Computed values

With PBEsol, we obtain for LaCu$_{2}$AlO$_{4}$ in C2/m (at 10 GPa) a mean electron mass of 0.51 electron masses. Calculations on Ga$_{3}$PAs$_{2}$ in P3m1 with PBE0@PBE yield a computed band gap of 1.99 eV. Calculations on RbInZr$_{2}$O$_{6}$ in I$\bar{4}$2m with MACE-MPA-0+D3(BJ) (machine-learned potential) yield an energy of formation of -2.70 eV per atom. Calculations on AsGa$_{3}$N$_{4}$ in P3m1 with GFN1-xTB (tight binding) yield a volume of 13.4 Å³ per atom. With revPBE, we obtain for a sheet of WSTe (remark: doubtful) an electron affinity of 2.96 eV. Calculations on La2HgPbSi2 in Imm2 (+0.75% uniaxial strain along [100]) with PBEsol yield a density of states within about 0.2 eV of the Fermi level of 0.376 states/eV per atom, an energy relative to the unstrained cell of 0.315 meV/atom and a uniaxial stress, positive in tension of 0.565 GPa. Calculations on Sb$_{4}$GaVO$_{10}$ in Cm (-2.4% biaxial strain in the (001) plane) with LDA yield a computed band gap of 1.93 eV. With revTPSS, we obtain for As$_{2}$STe$_{2}$ in Cm (remark: doubtful: it includes the strain energy of another functional's geometry) an energy of formation of 0.01 eV per atom. With optB88-vdW, we obtain for ScBi2FeO6 in R3 (+1.5% uniaxial strain along [0001], other dimensions held) (remark: not the ground state) a largest spin moment on one atom of 3.928 μB. With r2SCAN, we obtain for HfTi$_{7}$Si$_{7}$Ge in Pm (+3% biaxial strain in the (001) plane) a density of states within about 0.4 eV of the Fermi level of 0.403 states/eV per atom, an energy relative to the unstrained cell of 25.11 meV/atom and a mean in-plane stress, positive in tension of 8.402 GPa. With HSE06@PBE, we obtain for yttrium orthoaluminate in Imma (+1.5% uniaxial strain along [001]) a computed smallest direct gap of 6.168 eV. With MACE-MPA-0 (machine-learned potential), we obtain for SnZnO$_{2}$ in P3m1 (remark: doubtful: it relaxed to a cell whose proportions differ from the given one's by over 8%; without LO-TO splitting) a top optical phonon of 436 cm⁻¹. Calculations on hafnium diselenide in P2$_{1}$/c with PBE yield a computed band gap of 0.56 eV. As measured, HfSe2 (P-3m1) has a band gap of 1.31 eV (20 K, transmittance and thermoreflectance). With PBEsol, we obtain for HfTa$_{2}$C$_{3}$ in P$\bar{3}$m1 (-1% uniaxial strain along [1-100]) a density of states within about 0.2 eV of the Fermi level of 0.276 states/eV per atom, an energy relative to the unstrained cell of 1.801 meV/atom and a uniaxial stress, positive in tension of -5.041 GPa. With PBEsol, we obtain for Ga$_{4}$AlBSb$_{6}$ in Cm a mean distance from the Sb site to its first shell of neighbours of 2.579 Å. With PBE, we obtain for aluminium vanadate in I$\bar{4}$m2 a volume of 10.4 Å³ per atom.